When Cu4Sb4Se3STe4 (Pm) (biaxially strained by -2% in the (001) plane) is calculated with r2SCAN+D3(BJ), the lattice constant a is 6.999 Å, the b-axis length is 4.049 Å, the c-axis length is 14.01 Å, the D_calc is 6.451 g cm⁻³, the average nearest-neighbour interatomic distance is 2.648 Å and the min. Te–1NN distance is 2.581 Å. When SnHf4Se5Te5 (P3m1) is calculated with PET-MAD-S 1.6 (machine-learned potential) (remark: doubtful: it includes the strain energy of another functional's geometry), the formation energy is -1.1 eV per atom. We ran r2SCAN+D3(BJ) on beta-InSe (P6_3/mmc) ([1-100]–[11-20] shear strain: +3.6%) and found that its strain energy is 2.815 meV/atom and its shear stress component is 0.842 GPa. We ran HSE06 on SnY3Mg2 (P-3m1) (biaxially strained by +1.2% in the (0001) plane) and found that its calculated energy band gap is 0.0 eV. We ran r2SCAN+D3(BJ) on C4N5S3 (P-1) (+1% strain applied along the [010] axis) and found that its lattice constant a is 4.147 Å, its b-axis length is 8.492 Å, its c-axis length is 9.909 Å, its D_calc is 2.181 g cm⁻³, its average nearest-neighbour interatomic distance is 1.427 Å and its min. S–1NN distance is 1.619 Å. In experiments on C4N5S3 (P-1), a = 4.446, b = 8.407, c = 9.671 Å (single crystal, 293 K, single-crystal X-ray diffraction, on the paper's own axes). We ran r2SCAN on GaPtTiLi (P-43m) and found that its 589 nm reflectivity is 48.42 %, its real part of the complex refractive index at 589 nm is 3.621, its extinction coefficient k at 589 nm is 2.594, its real part of the complex refractive index at 193 nm is 1.449 and its extinction coefficient k at 193 nm is 2.394. When Ti2BiNaO6 (R3) (biaxially strained by +2.4% in the (0001) plane) is calculated with LDA, the conduction-band effective mass is 0.85 mₑ. We ran r2SCAN on Al5CuRh4 (P4/mmm) (biaxially strained by -2.4% in the (001) plane) (remark: doubtful) and found that its DOS near EF (about ±0.2 eV) is 0.236 states/eV per atom.